Calculated properties

Task: estimate the MACE-MPA-0 (machine-learned potential) result for La2Y2PTeSe2 (space group No. 6) (1 + 1 superlattice).
Answer: mean atomic volume 27.4 Å³/atom

Q: What does MACE-MPA-0 (machine-learned potential) give for CrFeIrPt (space group No. 25) (2 + 2 superlattice) (remark: not the ground state)?
A: The mean atomic volume is 13.6 Å³/atom.

Task: estimate the LAK result for MgAgAs-type YbPdSb.
Answer: mean atomic volume 24.9 Å³/atom
In experiments on it, the volume is 22.58 Å³/atom (diffraction).

Q: What does r²SCAN give for VWO4 (space group No. 11) (4 + 4 superlattice)?
A: The mean atomic volume is 11.3 Å³/atom.